First-principles data

We ran r²SCAN on the Al2IrCr (110) surface (#225) (6.4 Å thick film) and found that its net magnetization is 0.94 μ_B/atom.

We ran HSE12+SOC on AlInTe3 (#14) and found that its theoretical bandgap is 1.48 eV.

When PdTe (palladium monotelluride) (#160) is calculated with PBEsol, the theoretical bandgap is 0.00 eV. In experiments on PdTe (NiAs type, P63/mmc), the band gap is 0 eV (a metal, no gap).

We ran PET-OMAD-S (machine-learned potential) on the neutral point defect V_Au (site 3 of 3) in CuAg6Au5 (#71) (relative to the pure elements, supercell of 36 atoms) and found that its formation energy E_f is 1.18 eV.

We ran PBEsol on the neutral point defect V_O (site 2 of 8) in USrSe2O8 (#2) (supercell of 24 atoms) and found that its net spin magnetic moment per cell is 2 μ_B.

When the FeMn (10-10) surface (#164) (6.3 Å thick film) is calculated with PBEsol+DMFT, the largest local d moment surviving at long times in the paramagnet is 1.569 μ_B, the largest unscreened (instantaneous) d-shell local moment is 2.589 μ_B and the quasiparticle mass enhancement factor m*/mb is 2.226.

We ran PBEsol on the neutral point defect Si_Fe in Fe3Ca3Si2SbO14 (#150) (supercell of 46 atoms) (remark: not the ground state) and found that its net spin magnetic moment per cell is 24 μ_B and its max. atomic spin moment ms is 3.678 μ_B.

When the (001) surface of Ba3Si2As4 (C2/c) (12.9 Å film) is calculated with HISS+SOC, the EA is 2.66 eV.

We ran evGW@r²SCAN on the point defect Hf_Ti in TiCu2Rb2S4 (#132) (1/4 substitution) and found that its theoretical largest energy gap near the Fermi level is 3.458 eV and its theoretical E_gap (HOMO-LUMO) is 3.458 eV. As measured, undoped TiCu2Rb2S4 (P42/mcm) has a band gap of 2.19 eV (optical absorption).

We ran PBEsol on C substituting for O (next to 1 Sn and 2 Ti) in Sn2TiO4 (P42/mbc) (1 in 16) and found that its theoretical largest energy gap near the Fermi level is 0.231 eV and its theoretical E_gap (HOMO-LUMO) is 0.000 eV. In experiments on undoped Sn2TiO4 (P42/mbc), the band gap is 1.5 eV (powder, surface photovoltage spectroscopy).

We ran PBEsol on V substituting for Si (site 1 of 3) in Fe11Si5 (Pm-3m) (10% V) and found that its D(E) averaged from about 0.4 eV below to about 0.4 eV above EF is 0.782 states/eV per atom, its spin polarisation near the Fermi level is 36.95 %, its net spin magnetic moment per cell is 25.26 μ_B and its max. atomic spin moment ms is 2.559 μ_B.

We ran PBEsol on Ni2Ta3 (#139) and found that its bulk modulus B is 221 GPa.